Calculated properties

NaLi2Sb (No. 160) | DFT (PBEsol) (remark: doubtful; without LO-TO splitting) | top zone-centre optical mode: 399 cm^-1
CoAl2 (Fm-3m) | HISS (remark: without LO-TO splitting) | top zone-centre optical mode: 341 cm^-1
dhcp palladium | MACE-MPA-0 (machine-learned potential) (remark: without LO-TO splitting) | top zone-centre optical mode: 200 cm^-1
In4AlGaP4Sb2 (No. 1) | MACE-MPA-0 (machine-learned potential) (remark: without LO-TO splitting) | top zone-centre optical mode: 398 cm^-1
ilmenite nickel titanium trioxide, uniaxial strain ε = +1.5% along [1-100] | r2SCAN meta-GGA (remark: not the ground state; without LO-TO splitting) | top zone-centre optical mode: 691 cm^-1; vs experimental value: unstrained NiTiO3 (R-3): highest zone-centre phonon = 705 cm⁻¹ (powder, Raman spectroscopy)
Sr3Sc2O6 (I4/mmm), -1.2% biaxial strain in the (001) plane | r2SCAN meta-GGA (remark: without LO-TO splitting) | top zone-centre optical mode: 673 cm^-1
NbC (columbium carbide) (No. 187) | PET-OMat-S (machine-learned potential) (remark: without LO-TO splitting) | top zone-centre optical mode: 450 cm^-1; vs experimental value: NbC (Fm-3m): zone-centre TO phonon = 17 THz, or 567 cm⁻¹ (zone-centre optical mode, TO and LO not distinguished)
Ti2GaN (No. 166) | DFT (PBEsol) (remark: without LO-TO splitting) | top zone-centre optical mode: 615 cm^-1
SiO2 (Ibam), -2.4% uniaxial strain along [100] | r2SCAN meta-GGA (remark: without LO-TO splitting) | top zone-centre optical mode: 1234 cm^-1; vs experimental value: unstrained SiO2 (rutile (stishovite), P42/mnm): highest zone-centre phonon = 967 cm⁻¹ (Raman scattering)
ScRhAu2 (No. 123) | DFT-LDA (remark: without LO-TO splitting) | top zone-centre optical mode: 237 cm^-1
SrCaAg2P2 (No. 164) | r2SCAN meta-GGA (remark: without LO-TO splitting) | top zone-centre optical mode: 251 cm^-1
IrAuCu2 (No. 160), lattice parameters set to NiAuCu2 values | DFT (PBEsol) (remark: without LO-TO splitting) | top zone-centre optical mode: 308 cm^-1
CrNi4 (No. 87) | r2SCAN meta-GGA (remark: without LO-TO splitting) | top zone-centre optical mode: 290 cm^-1
In2GaAl3N6 (No. 157) | SevenNet-l3i5 (machine-learned potential) (remark: without LO-TO splitting) | top zone-centre optical mode: 694 cm^-1
CaVO3 (No. 63) | r2SCAN meta-GGA (remark: without LO-TO splitting) | top zone-centre optical mode: 942 cm^-1
ScSbO4 (No. 65) | r2SCAN meta-GGA (remark: without LO-TO splitting) | top zone-centre optical mode: 779 cm^-1
W2Mo2S7Se (P3m1), -1.5% biaxial strain in the (0001) plane | r²SCAN+D3(BJ) (remark: without LO-TO splitting) | top zone-centre optical mode: 479 cm^-1
In3AlSb4 (No. 215) | DFT (PBEsol) (remark: without LO-TO splitting) | top zone-centre optical mode: 290 cm^-1
CsCa2TaO5 (Immm) | vdW-DF3-opt2 (remark: without LO-TO splitting) | top zone-centre optical mode: 713 cm^-1
BaInGa3 (No. 119), under biaxial strain of +1% in the (001) plane | HSE06 hybrid DFT (remark: without LO-TO splitting) | top zone-centre optical mode: 197 cm^-1
BaMgS2O8 (R-3) | r2SCAN meta-GGA (remark: without LO-TO splitting) | top zone-centre optical mode: 1167 cm^-1
Hg2Zn2Se3Te (No. 115) | DFT-LDA (remark: without LO-TO splitting) | top zone-centre optical mode: 208 cm^-1
CuAlTe2 (copper aluminium ditelluride) (No. 122), under biaxial strain of +3% in the (100) plane | HSE06 hybrid DFT (remark: without LO-TO splitting) | top zone-centre optical mode: 318 cm^-1
BaSr3O4 (No. 221), under biaxial strain of -1% in the (001) plane | HISS (remark: without LO-TO splitting) | top zone-centre optical mode: 330 cm^-1
antiperovskite Sr3PbO, under biaxial strain of -1% in the (110) plane | AM05 (remark: without LO-TO splitting) | top zone-centre optical mode: 269 cm^-1
MgAg2SiTe4 (No. 82) | HSE06 hybrid DFT (remark: without LO-TO splitting) | top zone-centre optical mode: 350 cm^-1
Mg2Sc6O (No. 225) | DFT-LDA (remark: without LO-TO splitting) | top zone-centre optical mode: 413 cm^-1
Cu2O (Pn-3m) | DFT (PBEsol) (remark: without LO-TO splitting) | top zone-centre optical mode: 651 cm^-1; vs experimental value: highest zone-centre phonon = 605 cm⁻¹ (cuprite, single crystal, infrared reflectance with Kramers-Kronig transformation)
AlGeO3 (No. 162) | r2SCAN meta-GGA (remark: without LO-TO splitting) | top zone-centre optical mode: 822 cm^-1
AgCd2InS4 (No. 121), under biaxial strain of -1.5% in the (001) plane | DFT (PBEsol) (remark: without LO-TO splitting) | top zone-centre optical mode: 311 cm^-1
ScAl3N4 (No. 160), +1.5% equibiaxial strain in (0001), other strain components zero | DFT (PBEsol) (remark: without LO-TO splitting) | top zone-centre optical mode: 783 cm^-1
BaNa2Mg (No. 225) | HSE06 hybrid DFT (remark: without LO-TO splitting) | top zone-centre optical mode: 134 cm^-1